At the DFT (LDA) level, the (11-20) ordered Mg0.5Zn0.5Se surface [R3m] (6.1 Å film) shows a valence band maximum below the vacuum level of 5.97 eV.

According to DFT-PBEsol, an atomically thin sheet of Sb3GaSe4Te2 (remark: doubtful) has a valence band maximum below the vacuum level of 4.82 eV.

At the r2SCAN+D3(BJ) level, an atomically thin sheet of 2H epsilon-GaSe (4 layers) shows a valence band maximum below the vacuum level of 5.44 eV. Experiment gives GaSe (P-6m2) an ionisation energy of 5.4 eV (ultraviolet photoemission in ultrahigh vacuum).

At the r2SCAN+rVV10 level, an atomically thin sheet of Bi4Sb2Te9 [C2/m] (1 layer) shows a valence band maximum below the vacuum level of 5.34 eV.